Computed values

PET-OMat-S (machine-learned potential) gives Sc4Sb2PSe (P4/mmm) an E_f of -1.2 eV per atom.
MS0 predicts that InBr (Pm-3m) has a volume of 32 Å^3/atom. Experimentally, InBr (Cmcm) has a volume of 32.67 Å³/atom (diffraction).